Calculated properties

At the HSE03 level, the (010) surface plane of CrHfN₃Ti [Imm2, #44] (thickness t = 8.6 Å) (remark: doubtful) shows a largest spin moment on one atom of 3.509 μB.
According to r2SCAN+rVV10, C₃Mo₃N₃Ta₂W [P31m, #157] (remark: doubtful: it includes the strain energy of another functional's geometry) has a formation energy of -0.52 eV/atom.
According to rSCAN, a copper dopant on a magnesium site in MgSb₂Sn [R3m, #160] (25% Cu substitution) has a density of states within about 0.4 eV of the Fermi level of 0.253 states/eV per atom.
According to PBE+D3(BJ), a sheet of Sb4AsTe4Br [Cm] (2 layers) (remark: doubtful) has an electron affinity of 4.86 eV.
According to PBE, the (110) surface plane of galena (lead sulfide) (thickness t = 10.6 Å) has a mean distance to the nearest neighbour of 2.874 Å, a distance between the film's outermost nuclei of 8.278 Å and a shortest distance between two atoms of 2.833 Å.
At the r2SCAN+D3(BJ) level, HfO₆SnSr₂ [I4/m, #87] shows a volume of 13.3 Å³/atom.
According to PBE, the (112̄0) surface plane of ordered Mg₀.₅Cd₀.₅Se [R3̄m, #166] (thickness t = 7.9 Å) has an electron affinity of 4.43 eV.
According to r2SCAN, Mg₃SeTe₂ [I4̄m2, #119] has a lattice constant a of 4.458 Å and a lattice constant c of 18.73 Å.
At the LDA level, a sheet of CrPS4 [C2/m] (2 layers) shows an electron affinity of 5.37 eV.
At the PBE level, SrCaF4 [P4/mmm] shows an elastic constant C44 of 25.60 GPa.
At the vdW-DF-cx level, a neutral phosphorus vacancy (next to 6 Nb) in Nb₂P₃Ta [P6̄m2, #187] (24 atoms per supercell) shows a density of states within about 0.4 eV of the Fermi level of 0.409 states/eV per atom.
According to PBEsol, the (001) surface plane of NaCl-type scandium bismuthide (thickness t = 14.9 Å) has a mean distance to the nearest neighbour of 2.927 Å, a distance between the film's outermost nuclei of 12.19 Å and a shortest distance between two atoms of 2.865 Å.
Experiment gives GaTe0.5Se0.5 (alloy, monoclinic, C2/m) a band gap of 1.8 eV (nanostructure, photoluminescence). According to r2SCAN+D3(BJ), ordered GaTe₀.₅Se₀.₅ [P3m1, #156] has a calculated smallest direct gap of 0.738 eV.
At the HSE06@PBE level, ZrSn3S8 [P2/m] shows a calculated band gap of 1.50 eV.
At the PBEsol level, the (110) surface of Ta2NbRu3 [P4/mmm] (8.6 Å film) shows a mean distance to the nearest neighbour of 2.615 Å, a distance between the film's outermost nuclei of 6.746 Å and a shortest distance between two atoms of 2.529 Å.
According to r2SCAN+SOC, the (001) surface of Hf2TiCN2 [I4/mmm] (13.7 Å film) has a work function of 2.27 eV.
At the RPBE level, the (100) surface of Sr2RuNbO6 [I4/m] (11.1 Å film) shows a density of states within about 0.2 eV of the Fermi level of 0.303 states/eV per atom, a spin polarisation near the Fermi level of -89.60 % and a largest spin moment on one atom of 0.864 μB.
At the r2SCAN level, the (100) surface plane of ordered Hf₀.₂₅Zr₀.₂₅Ti₀.₅O₂ [Imm2, #44] (thickness t = 10.1 Å) shows a surface energy of 1.08 J/m2.
At the PBE level, the (100) surface of Sc4InN5 [C2/m] (18.4 Å film) (remark: doubtful: it includes the strain energy of another functional's geometry) shows a surface energy of 3.13 J/m2.
Measurements on bulk SnS2 (P-3m1) find a smallest direct gap of 2.88 eV (optical measurement). According to PBE+D3, a two-dimensional (2D) nanosheet of 2H-tin disulfide [P3̄m1, #164] (number of layers: 1) has a calculated smallest direct gap of 1.835 eV.
At the PBE level, CGe₃ [P3m1, #156] shows a density of states within about 0.4 eV of the Fermi level of 0.194 states/eV per atom.
According to rev-vdW-DF2, the (110) surface plane of CHf₂N [P4/mmm, #123] (thickness t = 9.1 Å) has a density of states within about 0.2 eV of the Fermi level of 0.183 states/eV per atom.
According to PBE, a neutral selenium vacancy in a sheet of palladium selenite (20 atoms per supercell) (remark: doubtful) has an ionization energy of 5.66 eV.
At the SCAN level, CdPbSe₂ [P4/mmm, #123] shows a calculated band gap of 0.00 eV.